Simulation summary

AlGa₃P₄ (R3m, rhombohedral), +2.4% biaxial strain in the (0001) plane, other dimensions held
functional: DFT (PBE)
mean distance to the nearest neighbour: 2.401 Å
shortest distance from Ga to its first shell of neighbours: 2.400 Å
longest distance from Ga to its first shell of neighbours: 2.431 Å

antiperovskite RhFe₃N (Pm3̄m, cubic)
functional: DFT (PBEsol)
net moment: 1.67 μB/atom
measured: net moment 1.66 μB/atom (from the saturation magnetisation)

TiZrSn₂O₆ (P4mm, tetragonal)
functional: DFT (PBEsol)
volume: 13.5 Å³/atom

demicheleite-(I) (bismuth sulfoiodide) (Pnma, orthorhombic)
functional: PBEsol+D3
calculated band gap: 1.54 eV
measured: band gap 1.63 eV (band-edge photoluminescence peak at room temperature)